DFT results

NiPt$_3$MnFe in P4mm, at 2 GPa
functional: DFT-r2SCAN
remark: not the ground state
net magnetic moment: 1.5 μB per atom

PtNi in P2/m, +3% uniaxial strain along [001]
functional: HISS
net magnetic moment: 0.7 μB per atom
lab value: unstrained Ni0.5Pt0.5 (alloy, Fm-3m): saturation moment per atom = 0.22 μB (average moment per atom)

B$_6$P$_3$NSb$_2$ in P3m1
functional: LAK
calculated band gap: 0.0 eV

Mo$_5$Nb$_2$ in C2/m
functional: DFT-PBEsol
remark: without LO-TO splitting
highest zone-center phonon frequency: 266 cm⁻¹